Calculated properties

Calculations on ErScC4 in Pmmm with DFT (PBEsol) yield a density of states within about 0.2 eV of the Fermi level of 0.950 states/eV per atom, a spin polarisation near the Fermi level of -77.87 % and a largest spin moment on one atom of 2.383 μB.
With LDA (VWN), we obtain for AuNiSn8 in C222, #21 a density of states within about 0.2 eV of the Fermi level of 0.397 states/eV per atom.
With SCAN, we obtain for CoNiZnSn in P4mm (+2.4% biaxial strain in the (001) plane) a density of states within about 0.2 eV of the Fermi level of 0.485 states/eV per atom, a spin polarisation near the Fermi level of -21.55 % and a largest spin moment on one atom of 1.357 μB.
With rev-vdW-DF2, we obtain for CPbSnTe in R3m, #160 (+3% axial strain in the [11-20] direction) a density of states within about 0.2 eV of the Fermi level of 0.311 states/eV per atom, a mean Fermi velocity of 8.976 10⁵ m/s and a uniaxial stress, positive in tension of 1.337 GPa.
With DFT-LDA, we obtain for NbS4Ti in P-6m2, #187 a density of states within about 0.2 eV of the Fermi level of 0.551 states/eV per atom.
With DFT (PBE), we obtain for CuO4SnZn2 in C2/m, #12 (biaxially strained by +1.5% in the (001) plane) a density of states within about 0.2 eV of the Fermi level of 0.209 states/eV per atom, an energy relative to the unstrained cell of 2.129 meV/atom and a mean in-plane stress, positive in tension of 1.865 GPa.
With DFT (PBEsol), we obtain for corundum-type O3Ti2 in R-3c, #167 (remark: doubtful) a density of states within about 0.2 eV of the Fermi level of 0.406 states/eV per atom.
With LDA (VWN), we obtain for S2Ti in P-3m1, #164 a density of states within about 0.2 eV of the Fermi level of 0.207 states/eV per atom and a mean Fermi velocity of 3.563 10⁵ m/s.
Calculations on Cd2SrIrO6 in Fm-3m with DFT (PBEsol) yield a density of states within about 0.2 eV of the Fermi level of 0.443 states/eV per atom.
With DFT (r2SCAN), we obtain for C4Nb3Ta in R-3m, #166 (in the TaNb3N4 lattice) a density of states within about 0.2 eV of the Fermi level of 0.333 states/eV per atom.
With DFT (PBEsol), we obtain for MoTaW2 in Pmmm, #47 a density of states within about 0.2 eV of the Fermi level of 0.405 states/eV per atom, a mean Fermi velocity of 7.627 10⁵ m/s, a shear modulus (Hill average) of 129.7 GPa, a Young's modulus (Hill average) of 339.3 GPa, a Poisson's ratio (Hill average) of 0.308 and a longitudinal speed of sound in a polycrystal of 5.291 km/s.
Calculations on Mo2Ru in Fm-3m, #225 (pressure: 3 GPa) with DFT (PBEsol) yield a density of states within about 0.2 eV of the Fermi level of 1.034 states/eV per atom and a mean Fermi velocity of 4.632 10⁵ m/s.
Calculations on TaCo2 in I4/mmm (at 9 GPa) with DFT (PBE) yield a density of states within about 0.2 eV of the Fermi level of 1.406 states/eV per atom, a mean Fermi velocity of 1.780 10⁵ m/s, a spin polarisation near the Fermi level of -69.86 % and a largest spin moment on one atom of 0.962 μB.
Calculations on Ge4Ni2PdPt in Pm, #6 with DFT (PBEsol) yield a density of states within about 0.2 eV of the Fermi level of 0.272 states/eV per atom.
Calculations on CoH3Sn in Cmcm, #63 with DFT-LDA yield a density of states within about 0.2 eV of the Fermi level of 0.439 states/eV per atom.
Calculations on L12 Fe3Ga in Pm-3m, #221 with DFT (PBE) yield a density of states within about 0.2 eV of the Fermi level of 0.462 states/eV per atom, a mean Fermi velocity of 2.821 10⁵ m/s, a spin polarisation near the Fermi level of -39.23 % and a largest spin moment on one atom of 2.377 μB. Measurements on Fe3Ga (Fm-3m) find an ordered moment of 2.5 μB (for Fe).
With DFT-LDA, we obtain for Ga2AlN2Sb in P3m1 (remark: doubtful) a density of states within about 0.2 eV of the Fermi level of 0.241 states/eV per atom.
With PW91, we obtain for B2 NiAl in Pm-3m (+1% uniaxial strain along [111]) a density of states within about 0.2 eV of the Fermi level of 0.423 states/eV per atom, a mean Fermi velocity of 6.968 10⁵ m/s, an energy relative to the unstrained cell of 1.024 meV/atom and a uniaxial stress, positive in tension of 2.687 GPa.
Calculations on cubic NZr with RPBE yield a density of states within about 0.2 eV of the Fermi level of 0.345 states/eV per atom and a mean Fermi velocity of 9.904 10⁵ m/s.
Calculations on NiAs-type CrTe (biaxially strained by +2.4% in the (11-20) plane) with DFT (r2SCAN) yield a density of states within about 0.2 eV of the Fermi level of 0.364 states/eV per atom, a spin polarisation near the Fermi level of 100 %, a largest spin moment on one atom of 3.951 μB, an energy relative to the unstrained cell of 6.533 meV/atom and a mean in-plane stress, positive in tension of 1.831 GPa. Experiment gives unstrained CrTe (NiAs type, P63/mmc) an ordered moment of 2.45 μB (for Cr).
With DFT (PBE), we obtain for Ba2FeO6W double perovskite in Fm-3m, #225 ((001)-plane biaxial strain: +2%, cell clamped out of plane) a density of states within about 0.2 eV of the Fermi level of 0.261 states/eV per atom, a spin polarisation near the Fermi level of -100 % and a largest spin moment on one atom of 3.708 μB. Experiment gives unstrained Ba2FeO6W (I4/m) an ordered moment of 3.49 μB (for Fe, 10 K, neutron powder diffraction).
Calculations on HgNiAs in P4/nmm (at 1.5 GPa) with DFT (PBE) (remark: doubtful) yield a density of states within about 0.2 eV of the Fermi level of 0.592 states/eV per atom.
Calculations on 1T-TaSe2 in P-3m1 with LDA+SOC yield a density of states within about 0.2 eV of the Fermi level of 0.511 states/eV per atom and a mean Fermi velocity of 5.473 10⁵ m/s.
With DFT (PBEsol), we obtain for Ge2Si2TiV in C2, #5 a density of states within about 0.2 eV of the Fermi level of 0.363 states/eV per atom.
With DFT (PBEsol), we obtain for CMn3Sn in Pm-3m, #221 (biaxially strained by -1% in the (001) plane) a density of states within about 0.2 eV of the Fermi level of 0.788 states/eV per atom, a spin polarisation near the Fermi level of -36.87 % and a largest spin moment on one atom of 1.088 μB. In experiments on unstrained CMn3Sn (cubic antiperovskite, Pm-3m), the ordered moment is 2.5 μB (for Mn, 6 K, neutron powder diffraction).
With DFT (PBE), we obtain for C3NbTa2 in P-6, #174 a density of states within about 0.2 eV of the Fermi level of 0.664 states/eV per atom.
Calculations on MoGeSi in I4mm with DFT (r2SCAN) yield a density of states within about 0.2 eV of the Fermi level of 0.086 states/eV per atom.
Calculations on LaNdH6 in R-3m with DFT (r2SCAN) (remark: doubtful) yield a density of states within about 0.2 eV of the Fermi level of 0.141 states/eV per atom and a spin polarisation near the Fermi level of 87.93 %.
Calculations on CInZr2 MAX phase in P63/mmc, #194 with DFT (PBEsol) (remark: doubtful: the average over energy may be far from the value at the Fermi level itself, and can even change the other way) yield a density of states within about 0.2 eV of the Fermi level of 0.285 states/eV per atom.
With DFT (r2SCAN), we obtain for CuInNi in P63/mmc, #194 a density of states within about 0.2 eV of the Fermi level of 0.460 states/eV per atom.
With DFT (PBE), we obtain for MoSi2-type Ni2Ta (biaxially strained by +1.5% in the (100) plane) a density of states within about 0.2 eV of the Fermi level of 0.475 states/eV per atom, a mean Fermi velocity of 3.915 10⁵ m/s, an energy relative to the unstrained cell of 3.862 meV/atom and a mean in-plane stress, positive in tension of 3.140 GPa.
Calculations on Ni3PdSi4 in Pm, #6 (biaxially strained by +2.25% in the (100) plane) with DFT (r2SCAN) yield a density of states within about 0.2 eV of the Fermi level of 0.298 states/eV per atom.